{"compound": "Nd2NiO4", "space_group": "I4/mmm", "method": "PBEsol+SOC", "magnetic moment [μ_B/atom]": 0.74}
{"compound": "hexagonal Xe", "space_group": "P6₃/mmc, No. 194", "system": "ε_biax = -1.2% in the (0001) plane", "method": "HSE06+D3", "calculated E_g (direct) [eV]": 7.372, "strain-induced change in total energy [meV/atom]": 0.332, "average in-plane stress (tensile positive) [GPa]": -0.049, "experiment": "unstrained Xe (Fm-3m): band gap = 9.3 eV (exciton series limit in absorption and reflection)"}
{"compound": "monoclinic GeBiSbTe₄", "space_group": "Cm, No. 8", "system": "ε_biax = -1.2% in the (100) plane", "method": "r2SCAN+rVV10", "strain-induced change in total energy [meV/atom]": 2.410, "average in-plane stress (tensile positive) [GPa]": -0.974}
{"compound": "monoclinic TiFeB₂", "space_group": "P2₁/c, No. 14", "method": "r2SCAN", "calculated band gap E_g [eV]": 0.00}
{"compound": "monoclinic Fe₃Mn₂Pt₄Ag₃", "space_group": "P2/m, No. 10", "method": "PBEsol", "formation energy [eV atom⁻¹]": 0.09}
{"compound": "trigonal TeAsI", "space_group": "P3m1, No. 156", "method": "LDA", "average electron effective mass [m0]": 0.29}
{"compound": "orthorhombic HfZrNi₂Au", "space_group": "Cmmm, No. 65", "method": "revTPSS", "electronic DOS in a window of about ±0.2 eV centered on the Fermi energy [states/eV per atom]": 0.596}
{"compound": "MnVRh10", "space_group": "Imm2", "method": "r2SCAN", "remark": "not the ground state", "magnetic moment [μ_B/atom]": 0.12}
{"compound": "TaCo3", "space_group": "Pmmn", "method": "r2SCAN+rVV10", "magnetic moment [μ_B/atom]": 0.82}
{"compound": "hexagonal TaTiPtAl₃", "space_group": "P-6m2, No. 187", "method": "r2SCAN", "electronic DOS in a window of about ±0.4 eV centered on the Fermi energy [states/eV per atom]": 0.674, "energy per atom referenced to the P63mc atomic arrangement [meV/atom]": -3.764}
{"compound": "trigonal AuAgCl₆", "space_group": "P312, No. 149", "system": "pressure: 1.5 GPa", "method": "HSE06", "calculated E_g (direct) [eV]": 1.218}
{"compound": "tetragonal HBr", "space_group": "I4mm, No. 107", "method": "LDA", "calculated E_g (direct) [eV]": 3.559}
{"compound": "orthorhombic ordered PbS₀.₂Te₀.₈", "space_group": "Imm2, No. 44", "method": "vdW-DF3-opt1", "remark": "doubtful: it includes the strain energy of another functional's geometry", "formation energy [eV atom⁻¹]": -0.42}
{"compound": "rhombohedral BiInTe₃", "space_group": "R3m, No. 160", "system": "lattice parameters set to BiAsTe₃ values", "method": "optB86b-vdW", "calculated band gap E_g [eV]": 0.00}
{"compound": "triclinic C₂H₈ClN₅O", "space_group": "P-1, No. 2", "method": "LDA", "calculated E_g (direct) [eV]": 4.564}
{"compound": "rhombohedral MgMn₂GeO₆", "space_group": "R3, No. 146", "method": "OFR2", "largest on-site spin moment [μ_B]": 4.278}
{"compound": "tetragonal Rb₂MgCl₂Br₂", "space_group": "I4/mmm, No. 139", "method": "PBEsol", "m_h* (harmonic average over directions) [m0]": 1.810, "Voigt–Reuss–Hill shear modulus [GPa]": 9.71, "polycrystalline Young's modulus (Hill) [GPa]": 25.24, "C11 [GPa]": 42.68, "C12 [GPa]": 13.30}
{"compound": "trigonal Co₂Pt₇", "space_group": "P-31m, No. 162", "method": "r2SCAN", "density ρ [g/cm³]": 18.75, "avg. NN distance r_NN [Å]": 2.676, "lattice constant a [Å]": 4.755, "lattice parameter c [Å]": 6.711, "mean distance between the cobalt site and the 12 closest atoms [Å]": 2.709}
{"compound": "tetragonal Fe₆AlSnC₂", "space_group": "I4/mmm, No. 139", "method": "PBEsol", "magnetic moment [μ_B/atom]": 0.09}
{"compound": "triclinic La₂AgAuO₄", "space_group": "P-1, No. 2", "system": "ε = +2% along [010], all other strain components zero", "method": "PBEsol", "average electron effective mass [m0]": 0.56}
{"compound": "tetragonal Nb₂N", "space_group": "I4₁/amd, No. 141", "method": "LDA", "calculated band gap E_g [eV]": 0.00, "experiment": "Nb2N (hexagonal, P63/mmc): band gap = 0 eV (a metal, no gap)"}
{"compound": "trigonal ordered Hf₀.₅Zr₀.₅Fe₂", "space_group": "P-3m1, No. 164", "method": "r2SCAN", "C13 [GPa]": 79.47, "C33 [GPa]": 259.5, "C44 [GPa]": 77.73, "largest on-site spin moment [μ_B]": 2.597, "Poisson's ratio (Voigt–Reuss–Hill average)": 0.245, "longitudinal sound velocity v_l (polycrystalline) [km s⁻¹]": 5.279}
{"compound": "monoclinic MnMoSe₃Te", "space_group": "Pm, No. 6", "method": "MACE-MPA-0 (machine-learned potential)", "remark": "doubtful: it includes the strain energy of another functional's geometry", "formation energy [eV atom⁻¹]": -0.41}
{"compound": "HfScIr2", "space_group": "P42/mmc", "method": "r2SCAN+SOC", "V/N [Å^3/atom]": 17.1}
{"compound": "hexagonal Li₂NbVS₄", "space_group": "P-6m2, No. 187", "method": "LDA", "Debye characteristic temperature from elastic data [K]": 545.1}
{"compound": "monoclinic AgGe₂Te₃", "space_group": "C2/c, No. 15", "system": "ε_biax = -1% in the (010) plane", "method": "PBEsol", "V/N [Å^3/atom]": 24.4}
{"compound": "cubic Cd₃PbS₄", "space_group": "Pm-3m, No. 221", "method": "PET-MAD-S 1.6 (machine-learned potential)", "incompressibility [GPa]": 66}
{"compound": "monoclinic TaAs₂", "space_group": "C2/m, No. 12", "system": "ε_biax = +1% in the (001) plane", "method": "MS-B86bl", "V/N [Å^3/atom]": 18.1}
{"compound": "Pd6Cu2B", "space_group": "Fm-3m", "system": "on the lattice of Pd6Ag2B", "method": "MACE-MPA-0 (machine-learned potential)", "longitudinal sound velocity v_l (polycrystalline) [km s⁻¹]": 3.915, "polycrystalline shear wave velocity [km s⁻¹]": 1.964, "Debye characteristic temperature from elastic data [K]": 265.0}
{"compound": "trigonal H₂Ca₂O₃", "space_group": "P-3m1, No. 164", "system": "ε = +1.6% along [11-20], all other strain components zero", "method": "LDA", "average electron effective mass [m0]": 0.50}
{"compound": "Hg3PbS2Se2", "space_group": "Cmm2", "method": "PBEsol", "V/N [Å^3/atom]": 28.4}
{"compound": "cubic NbAgCu₄", "space_group": "F-43m, No. 216", "method": "PBEsol", "formation energy [eV atom⁻¹]": 0.08}